Calculated properties

In2GeSiO7 (Cm), neutral O vacancy (site 4 of 5), 33-atom cell by HSE06@PBE => calculated largest energy gap near the Fermi level 2.401 eV, calculated energy of the lowest unoccupied state relative to the highest occupied state 2.401 eV
MgB2TiO6 (#148), neutral Mg antisite on the Ti site (Mg_Ti), calculated in a cell of 40 atoms by vdW-DF-C09 (remark: doubtful: a missing or small moment may come from starting with too little spin, or none) => calculated largest energy gap near the Fermi level 2.879 eV, calculated energy of the lowest unoccupied state relative to the highest occupied state 0.000 eV
Ag2Nb2N3F3 (C2) by r2SCANh => calculated largest energy gap near the Fermi level 2.122 eV, calculated energy of the lowest unoccupied state relative to the highest occupied state 2.122 eV
ZrTi3O8 (#3), neutral vacancy on the O sublattice (V_O) (site 1 of 4), calculated in a cell of 24 atoms by GFN1-xTB (tight binding) => calculated largest energy gap near the Fermi level 1.396 eV, calculated energy of the lowest unoccupied state relative to the highest occupied state 0.471 eV
α-NaFeO2-type NaInO2 (R-3m), neutral O interstitial, under +2.4% of biaxial strain in the (0001) plane (on the ordered crystal's own axes), 28-atom cell by HSE06@PBE => calculated largest energy gap near the Fermi level 2.793 eV, calculated energy of the lowest unoccupied state relative to the highest occupied state 2.793 eV; vs observed: undoped NaInO2 (R-3m): band gap 3.9 eV (powder)
Ge3N4 (#220), N-site C (C_N), 1/16 substitution by GGA-PBE => calculated largest energy gap near the Fermi level 0.823 eV, calculated energy of the lowest unoccupied state relative to the highest occupied state 0.823 eV
Ga2AlAs3 (#156), neutral As self-interstitial (As_i), calculated in a cell of 24 atoms by PBE0 => calculated largest energy gap near the Fermi level 1.282 eV, calculated energy of the lowest unoccupied state relative to the highest occupied state 1.282 eV, largest atomic spin magnetic moment 0.319 Bohr magnetons
K2TaNbO6 (#225), Ta-site Mo (Mo_Ta), 1/4 substitution by PBE+U => calculated largest energy gap near the Fermi level 1.121 eV, calculated energy of the lowest unoccupied state relative to the highest occupied state 0.000 eV; vs observed: undoped KTa0.5Nb0.5O3 (alloy): band gap 3.6 eV
InGaP2 (Pmn21), neutral P vacancy (next to 1 Ga and 3 In), under -2.25% of biaxial strain in the (001) plane, 32-atom cell by HSE06 (remark: doubtful: the moment doesn't fit the electron count, so bands are partly filled on this k-mesh) => calculated largest energy gap near the Fermi level 0.569 eV, calculated energy of the lowest unoccupied state relative to the highest occupied state 0.000 eV, total spin moment ms of the cell 0.750 Bohr magnetons, largest atomic spin magnetic moment 0.086 Bohr magnetons; vs observed: undoped InGaP2 (phase not stated): band gap 1.8 eV
MgZnO2 (Cm), neutral Zn vacancy (site 1 of 4), 32-atom cell by GGA-PBEsol => calculated largest energy gap near the Fermi level 1.969 eV, calculated energy of the lowest unoccupied state relative to the highest occupied state 0.000 eV; vs observed: Mg0.5Zn0.5O (alloy): band gap 4.5 eV (film, metastable solid solution)
SnGeSe2 (#26), at a (001) biaxial strain of -0.5%, indices referred to the ordered structure's axes by rev-vdW-DF2 => calculated largest energy gap near the Fermi level 0.557 eV, calculated energy of the lowest unoccupied state relative to the highest occupied state 0.557 eV
InGaPAs (#24), In-site Cd (Cd_In), Cd doping level: 12.5% by r²SCAN => calculated largest energy gap near the Fermi level 0.930 eV, calculated energy of the lowest unoccupied state relative to the highest occupied state 0.000 eV
HfSnO4 (#65), Sn-site In (In_Sn), doped at 1 in 4, biaxially strained by +3% in the (001) plane (tetragonal {001}) by LDA => calculated largest energy gap near the Fermi level 2.113 eV, calculated energy of the lowest unoccupied state relative to the highest occupied state 0.000 eV
InAl2Sb3 (#119) by TPSS => calculated largest energy gap near the Fermi level 0.970 eV, calculated energy of the lowest unoccupied state relative to the highest occupied state 0.970 eV
WMoS2Se2 (Cm), neutral W vacancy, 36-atom cell by PBE+D3(BJ) => calculated largest energy gap near the Fermi level 0.425 eV, calculated energy of the lowest unoccupied state relative to the highest occupied state 0.000 eV; vs observed: WMoS2Se2 (alloy, P63/mmc): optical gap 1.74 eV (nanostructure, UV-Vis absorbance)
SnGe3S2Se2 (#6), neutral Ge antisite on the Se site (Ge_Se) (site 1 of 3), calculated in a cell of 32 atoms by rVV10 => calculated largest energy gap near the Fermi level 0.458 eV, calculated energy of the lowest unoccupied state relative to the highest occupied state 0.017 eV
Al4AsSb3 (R3m), Ge substituting for Sb (site 3 of 3), under +3% of biaxial strain in the (0001) plane ({111} on the underlying cubic axes), 1 in 12 by GGA-PBEsol => calculated largest energy gap near the Fermi level 0.286 eV, calculated energy of the lowest unoccupied state relative to the highest occupied state 0.000 eV
InGa3Se2S2 (#156) by PBE+D3(BJ) => calculated largest energy gap near the Fermi level 0.681 eV, calculated energy of the lowest unoccupied state relative to the highest occupied state 0.681 eV
BaHg2Si2Se7 (#7), neutral Se antisite on the Si site (Se_Si) (site 2 of 2), calculated in a cell of 24 atoms by HSE06@PBE => calculated largest energy gap near the Fermi level 1.467 eV, calculated energy of the lowest unoccupied state relative to the highest occupied state 1.467 eV
hexagonal GeSb4Te7 (P-3m1), neutral Te interstitial, 36-atom cell by HSE06@PBE => calculated largest energy gap near the Fermi level 0.472 eV, calculated energy of the lowest unoccupied state relative to the highest occupied state 0.472 eV; vs observed: GeSb4Te7 (amorphous): optical gap 0.5 eV (film, optical transmission)
BeCl2 (C2/c), S substituting for Cl, 1 in 20 by HSE06@PBE => calculated largest energy gap near the Fermi level 4.620 eV, calculated energy of the lowest unoccupied state relative to the highest occupied state 2.604 eV, total spin moment ms of the cell 1 Bohr magnetons, largest atomic spin magnetic moment 0.450 Bohr magnetons
Al4P2AsSb (#6), As-site Se (Se_As), 1/4 substitution by HSE06+D3(BJ) => calculated largest energy gap near the Fermi level 1.052 eV, calculated energy of the lowest unoccupied state relative to the highest occupied state 0.000 eV
Hf3ZrO8 (#121), neutral vacancy on the O sublattice (V_O) (next to 1 Hf and 1 Zr), calculated in a cell of 24 atoms by HSE06@PBE => calculated largest energy gap near the Fermi level 3.519 eV, calculated energy of the lowest unoccupied state relative to the highest occupied state 2.084 eV
InGaZnO4 (#160), neutral vacancy on the O sublattice (V_O) (next to 1 Ga and 3 In), calculated in a cell of 28 atoms by HSE06@PBE (remark: doubtful) => calculated largest energy gap near the Fermi level 1.623 eV; vs observed: undoped InGaZnO4 (R-3m): band gap 3.27 eV (powder, optical gap)